Formula  Symmetry  System  experiment  Theory  Remark  Volume [Å³/atom]
tetragonal TaAgGe2  P4/nmm  -  -  optB88-vdW  -  17.4
orthorhombic AlGa3N4  Pmm2  -  -  LDA  -  11.0
BaMnGa2Ge  P4/mmm  -  -  WC  -  20.6
trigonal Mn2Fe7  P-31m  -  -  r2SCAN  not the ground state; doubtful: the cells may be in different spin or electronic states, so their differences needn't come from the stated change  10.0
wurtzite CdS  P63mc  -0.75% uniaxial strain along [1-100]  unstrained CdS (P63mc): volume = 25.12 Å³/atom (diffraction)  PBEsol  -  24.6
Mg2Hg2S3Se  R3m  -3% biaxial strain in the (11-20) plane  -  MACE-MPA-0 (machine-learned potential)  -  25.3
MgZnO2  P-6m2  -  -  PET-MAD-S 1.6 (machine-learned potential)  -  11.1
monoclinic Cu2CdSiS2Te2  C2  uniaxial strain ∥ [001]: +1%  -  PET-OMat-S (machine-learned potential)  -  23.8
C40 chromium disilicide  -  uniaxial strain ∥ [11-20]: +1.5%  unstrained CrSi2 (P6422): volume = 12.02 Å³/atom (diffraction)  HSE06  -  11.6
rhombohedral AcRhH6  R-3m  -  -  r2SCAN+D3(BJ)-ATM+SOC  -  10.0
tetragonal PtCu2Zn3  P4/mmm  -  -  HSE06  -  13.4
cubic FrCsKLaI6  F-43m  -  -  SG4  -  53.5
orthorhombic Mg2CdO3  Immm  -  -  r2SCAN  -  10.7
9R perovskite barium metasilicate  -  uniaxial strain ∥ [1-100]: -1.5%  -  rigid-ion Morse (force field)  -  12.2
SnGe2STe2  P3m1  at 2 GPa  -  PBEsol  -  24.4
monoclinic Ca3Ga2As4  C2/c  -  -  PBEsol  -  23.7